Calculations on Ba4AsBiO (space group I4mm) (keeping the Ba4SbBiO lattice) with rev-vdW-DF2 yield a calculated band gap of 0.6 eV. Calculations on intermetallic Ta6PtAg (space group Pm-3) with PET-OMAD-S (machine-learned potential) yield a Hill-averaged shear modulus GH of 81.91 GPa, a VRH Young's modulus of 216.9 GPa, a C11 of 384.0 GPa, a C12 of 116.7 GPa, a C44 of 58.36 GPa and an isotropic Poisson ratio (VRH) of 0.324. Calculations on Ca2AsCl (space group P4/mmm) with r2SCAN0 yield a calculated band gap of 1.7 eV. With DFT-r2SCAN, we obtain for Hg4Zn3Se2Te5 (space group R3m) ((11-20) biaxial strain, ε = +0.8%) a calculated band gap of 0.0 eV. With DFT-r2SCAN, we obtain for intermetallic BaAg2Ga3 (space group P6/mmm) (keeping the BaAg2Sn3 lattice) a DOS near EF (about ±0.2 eV) of 0.499 states/eV per atom, an isotropically averaged Drude plasma energy of 5.781 eV, an in-plane Drude plasma frequency of 5.572 eV, a Drude plasma energy ħω_p along the c axis of 6.178 eV, an orientation-averaged ρλ product of 12.82 10⁻¹⁶ Ω m² and an in-plane ρλ product of 13.67 10⁻¹⁶ Ω m². With DFT-HSE06, we obtain for intermetallic CrAu5 (space group Pmmm) a formation energy per atom of -0.1 eV atom⁻¹. With DFT (LDA), we obtain for InAlP2 (indium aluminum phosphide) (space group P-4m2) ((100) biaxial strain, ε = -1.5%) a calculated band gap of 1.1 eV. Measurements on Al0.5In0.5P (alloy, F-43m) find a smallest direct gap of 2.69 eV (film, 5 K). With DFT-r2SCAN, we obtain for L12 TiIr3 (space group Pm-3m) ((111) biaxial strain, ε = +1%) a cell volume per atom of 14 Å³/atom. When unstrained TiIr3 (Pm-3m) is measured, the volume is 14.36 Å³/atom (diffraction). Calculations on Zn5S4Te (space group P3m1) (-1% uniaxial strain parallel to [1-100]) with Stillinger-Weber (force field) yield a cell volume per atom of 22 Å³/atom. Calculations on ScGaAlN3 (scandium gallium aluminum nitride) (space group Imm2) with DFT-HSE06 yield a calculated band gap of 3.0 eV. With DFT (LDA), we obtain for intermetallic Pd2AlGa (space group P4/mmm) (remark: doubtful: it includes the strain energy of another functional's geometry) an alloy formation enthalpy from the Pm-3m parent compounds PdAl and PdGa of 6.013 meV atom⁻¹. With DFT-HSE06, we obtain for LaIrBiO6 (lanthanum iridium bismuth oxide) (space group P312) a magnetic moment of 0.1 μ_B/atom.